In experiments on SrTiO3 (Pm-3m), the volume is 11.85 Å³/atom (diffraction). When cubic perovskite STO is calculated with SCAN, the mean atomic volume is 12.0 Å³ per atom. When Zn4Hg4S3Te5 (P3m1) (uniaxial [1-100] strain of +3.6%) is calculated with PET-MAD-S 1.6+D3(BJ) (machine-learned potential), the mean atomic volume is 28.2 Å³ per atom.